Simulation summary

Calculations on MgPt3Ga3 (No. 148) with DFT (r2SCAN) yield a net magnetization of 0.00 μB/atom.
Calculations on GaAl3As4 (No. 215) with HSEsol yield a V/N of 22.5 Å³ per atom.
With r²SCAN, for the best-conducting or the mean polarisation, we obtain for Ti2InC MAX phase (remark: above a zero of ε1 at 0.69 eV that is too damped to count) an energy of the lowest-lying plasmon mode for the most conducting or the mean polarization of 15.02 eV.
With r²SCANh, we obtain for KNbS5 (No. 14) (remark: without LO-TO splitting) a top zone-centre optical mode of 537 1/cm.
With DFT (r2SCAN), we obtain for α-quartz-type iron phosphate (No. 152) a modulus of elasticity in shear of 18 GPa and an elastic modulus of 44 GPa.
Calculations on YMoB3 (No. 11) with DFT (r2SCAN) yield a V/N of 11.5 Å³ per atom.
Calculations on Mg4AgZn (No. 97) with DFT (r2SCAN) yield a ρ_calc of 3.76 g/cm³, an energy relative to competing phases of 22 meV/atom, an E_coh of 1.97 eV per atom and a DOS at EF of 0.31 per eV per atom.
With DFT (r2SCAN), we obtain for the (101) surface of Sc2AlB6 (Pbam) an E_surf of 2.63 J/m2.
With phonons alone in PBEsol, with the spins held in order, at 300 K, we obtain for ScFe2 (No. 227) an electron mean free path due to electron-phonon scattering at 300 K of 7.2 nm and an intrinsic (phonon-limited) resistivity ρ at 300 K of 20.80 μΩ-cm.
With DFT (r2SCAN), we obtain for scheelite strontium tungstate a lattice thermal conductivity along the a axis at 300 K from the Boltzmann transport equation with r2SCAN of 3.17 W m⁻¹ K⁻¹, a b-axis lattice thermal conductivity at 300 K from the Boltzmann transport equation with r2SCAN of 3.17 W m⁻¹ K⁻¹, a r2SCAN BTE lattice thermal conductivity along c at 300 K of 3.02 W m⁻¹ K⁻¹, a Λ50 at 300 K (phonon BTE, r2SCAN) of 19.4 nm, an isotopically pure average lattice thermal conductivity at 300 K (r2SCAN, BTE) of 3.13 W m⁻¹ K⁻¹ and a Γ_4ph/Γ_total of heat-carrying phonons at 300 K (r2SCAN, BTE) of 6.1 %. When it is measured, the thermal conductivity is 3.133 W/(m K) (in the basal plane, 303.15 K, laser flash diffusivity with DSC specific heat) and the thermal conductivity is 2.948 W/(m K) (scheelite, along c).
With hybrid DFT (HSE06), we obtain for CZTS (Cu2ZnSnS4) (No. 31) a maximum directional lattice thermal conductivity κ_lat at T = 300 K (BTE with HSE06 force constants) of 9.21 W m⁻¹ K⁻¹.
Calculations on zircon-type scandium phosphate with hybrid DFT (HSE06) yield a net magnetization of 0.00 μB/atom.
With hybrid DFT (HSE06), we obtain for LiLa2SbO6 (No. 14) (remark: without LO-TO splitting) a top zone-centre optical mode of 671 1/cm.
With DFT (r2SCAN), we obtain for the (0 1 0) surface of CuGeSiP3 (No. 8) an E_surf of 0.87 J/m2.
Calculations on Ca2Cu(PO4)2 (No. 2) with r²SCAN+U+rVV10 yield a formation energy of -2.74 eV per atom.
With DFT (r2SCAN), we obtain for Li2CN2 (I4/mmm) a formation energy of -0.77 eV per atom.
Calculations on Li6WN4 (P42/nmc) with the Bethe-Salpeter equation for an X-ray absorption spectrum (on r²SCAN's bands) yield a N K-edge XANES first-peak cross section (BSE) of 2.90 Mb.
With DFT (r2SCAN), we obtain for NaAs (P212121) a V/N of 24.1 Å³ per atom.
With DFT (r2SCAN), we obtain for La5Sn2Bi2 (Cmce) a net magnetization of 0.10 μB/atom.
With DFT (r2SCAN), we obtain for Lu3AlO6 (No. 148) a V/N of 12.5 Å³ per atom.
With strained cells' levels (r²SCAN, without spin-orbit coupling), we obtain for Ge3As2P (No. 12) a deformation potential constant E1 for electrons of 2.9 eV.
With PBEsol, with HSE06's band energies, we obtain for K3Ag3P2 (No. 166) a hole mobility weighted by the density-of-states effective mass to the power 3/2 of 28 cm2/V·s and a basal-plane hole mobility (tetragonal, trigonal or hexagonal crystal) of 34 cm2/V·s.
With hybrid DFT (HSE06), we obtain for Ga2Si2O7 (No. 15) a clamped-ion dielectric permittivity ε(∞) of 2.89, a lowest optical phonon frequency at Γ of 125 1/cm and a highest zone-centre phonon wavenumber with the longitudinal-optical (LO) correction of 1167 1/cm.
With ensemble Monte Carlo (on r²SCAN's valleys corrected by HSE06, with an input set by hand), we obtain for AlSiTe (No. 166) (bands: hse06, direction: fastest, kelvin: 300, field: 20, length: 50, mass: 0.24) (remark: with an input chosen by hand) an electron vd (20 kV/cm) of 0.701 10⁷ cm/s, an average energy per electron in an electric field of 20 kV/cm of 0.059 eV, a mean electron velocity over the first 50 nm of travel (E = 20 kV/cm) of 0.62 10⁷ cm/s and a Monte Carlo electron mobility along the field of 510 cm2/V·s.